DFT results

ScCd2 (Fd-3m); RPBE (remark: doubtful: it includes the strain energy of another functional's geometry); formation energy -0.13 eV per atom
GaAlO3 (R3), +1% biaxial strain in the (0001) plane; PBE+D3; electron effective mass 0.32 electron masses
LaYH6O6 (P-6, hexagonal), +1.2% biaxial strain in the (0001) plane; DFT (PBE); hole mass (harmonic mean over directions) 1.051 m_e
WSTe (R3m, rhombohedral); GW (G0W0@PBE); calculated band gap 0.78 eV
Ni2CuSn (F-43m, cubic); PET-OMat-S (machine-learned potential); elastic constant C11 138.3 GPa; elastic constant C12 151.5 GPa; elastic constant C44 83.30 GPa
PtNiCu3 (P3m1, trigonal), on the lattice of PtNiAl3; DFT (PBEsol) (remark: doubtful); density of states within about 0.2 eV of the Fermi level 0.800 states/eV per atom
2H-copper aluminum dioxide, +1% biaxial strain in the (0001) plane; rigid-ion Morse (force field); volume 10.0 Å³ per atom; vs experiment: unstrained CuAlO2 (P63/mmc): volume 9.99 Å³/atom (diffraction)
PdNiGe (P6_3/mmc, hexagonal); PET-OMat-S (machine-learned potential); lowest optical phonon at the zone centre (negative if imaginary) 33.52 cm⁻¹
HNiO2 (Cmcm); SCAN; density of states within about 0.2 eV of the Fermi level 0.245 states/eV per atom
GeBiSbS4 (R3m, rhombohedral); rVV10 (remark: doubtful: the gap is so narrow that the bands may be inverted); hole mass (harmonic mean over directions) 0.595 m_e
layered hexagonal aluminium nitride (P6_3/mmc, hexagonal); PET-OMat-S (machine-learned potential); bulk modulus 200 GPa; vs experiment: AlN (wurtzite, P63mc): bulk modulus 208 GPa
CdSnZnO3 (P4mm, tetragonal); DFT-LDA; formation energy -1.34 eV per atom
SnGeSe2, sheet; HSE06 hybrid DFT; calculated band gap 1.51 eV
Li4SnO4 (P-1, triclinic); DFT (PBEsol); volume 10.4 Å³ per atom
TaWSe4, 2D sheet, +2% uniaxial strain in its plane, at right angles to a shortest lattice vector; PW91; work function 5.32 eV
La3Si7 (Cmmm, orthorhombic), on the lattice of La3Ge7; DFT (PBE); calculated band gap 0.00 eV